Formula  Symmetry  Case  Theory  Result  measured
B3CuMo4  I4/mcm, #140  without spin polarization  DFT (r2SCAN)  formation energy from the elements -0.27 eV/atom  -
CuCl2  Pbca  -  DFT (r2SCAN)  density 3.34 g/cc; energy relative to the most stable decomposition products 32 meV/atom; E_coh 2.89 eV/atom  CuCl2 (C2/m): density = 3386 kg/m³ (298 K), cohesive energy = 192.4 kcal/mol (298 K)
Bi2Ni2Sb  P63/mmc, #194  -  DFT (r2SCAN)  bulk modulus 66 GPa  -
I4Nb2O3  C2, #5  -  r²SCAN+rVV10  density 5.04 g/cc; energy relative to the most stable decomposition products 84 meV/atom; E_coh 4.68 eV/atom  -
O6Pb2TcTi  C2/m, #12  -  DFT (r2SCAN)  spontaneous magnetization 0.00 T  -
Al3Co5W2  R-3m, #166  -  DFT (r2SCAN)  formation energy from the elements -0.28 eV/atom  -
jervisite (NaO6ScSi2)  -  -  PET-OMAD, quasi-harmonic to first order (on a structure that the potential relaxed and DFT didn't)  average linear thermal expansion coefficient at 300 K (machine-learning potential) 6.4 ppm/°C; mean linear thermal expansion coefficient from 300 to 1000 K predicted by a machine-learning potential 7.9 ppm/°C; MLIP-predicted mode-averaged Gruneisen parameter at T = 300 K 0.76  -
γII-FeLi2O4Si  -  -  r²SCAN+U  V/N 10.5 Å^3/atom  FeLi2O4Si (Pmn21): volume = 10.44 Å³/atom (diffraction)
HgTe  Pnma, #62  -  r²SCAN+D4  density 8.14 g/cc; energy relative to the most stable decomposition products 80 meV/atom  HgTe (F-43m): density = 8.17 g/cm³
AtISe  Cm, #8  -  r²SCAN+rVV10  theoretical energy band gap 0.47 eV  -
Al2FeNi  Pmmm, #47  -  DFT (r2SCAN)  total magnetic moment per atom 0.00 Bohr magnetons per atom  -
α-BaZn2As2  Pnma  -  DD-RSH-CAM with spin-orbit coupling  theoretical energy band gap 0.64 eV  BaZn2As2 (tetragonal ThCr2Si2-type (beta), I4/mmm): band gap = 0.23 eV (ceramic, four-probe dc conductivity)